Computed values

Formula & Symmetry & System & Theory & Remark & Result & experiment \\
\hline
Bi1 Cl6 K1 Mn1 & P312 & - & PET-OMat-S (machine-learned potential) & - & ΔHf -1.47 eV atom⁻¹ & - \\
S4 Si1 Sr2 & P21/m & - & optB88-vdW & - & calculated E_gap 2.89 eV & band gap 4.35 eV (monoclinic P21/m, powder, diffuse reflectance) \\
As1 Fe1 Pd1 & P4/nmm & - & HSE06 & - & density of electronic states g(E) within roughly 0.2 eV on either side of the Fermi level 0.417 states/eV per atom; spin polarization near EF -19.68 %; largest single-site spin moment (m_max) 3.301 μ_B & - \\
tin ditelluride (SnTe2) & P63mc & -3% uniaxial strain parallel to [0001] & HSE06+D3(BJ) & doubtful & density of electronic states g(E) within roughly 0.2 eV on either side of the Fermi level 0.223 states/eV per atom & - \\
BeHg3Te4 & P-4m2 & - & r²SCAN & - & calculated minimum direct band gap 0.173 eV & - \\
NbMn2Ga & Fm-3m & spins ferromagnetic & HSE06 & - & density of electronic states g(E) within roughly 0.4 eV on either side of the Fermi level 0.325 states/eV per atom; spin polarization near EF -26.18 %; largest single-site spin moment (m_max) 3.999 μ_B & - \\
As2 Cr3 O2 Pb2 & I-4m2 & -1% (001) biaxial strain & TM & - & calculated E_gap 0.00 eV & - \\
Co2 Ge1 Mg2 & P4/mbm & - & SevenNet-l3i5 (machine-learned potential) & without LO-TO splitting & highest phonon wavenumber at q = 0 (without LO–TO splitting) 275 1/cm & - \\
C4H3N3 & Pc & +4.5% uniaxial strain along [001] & HSE06+D3 & - & electron effective mass m* 2.72 m0 & - \\
T′-lanthanum cuprate & I4/mmm & strained +3.6% in shear between [100] and [001] & SCAN & - & density of electronic states g(E) within roughly 0.2 eV on either side of the Fermi level 0.107 states/eV per atom & - \\
Co2 Ga1 Nb2 Sb1 & I-42d & - & MACE-MPA-0 (machine-learned potential) & - & V/N 16.7 Å^3/atom & - \\
Cr1 H6 In1 Sn1 & P-6m2 & - & rVV10 & without LO-TO splitting & highest phonon wavenumber at q = 0 (without LO–TO splitting) 1605 1/cm & - \\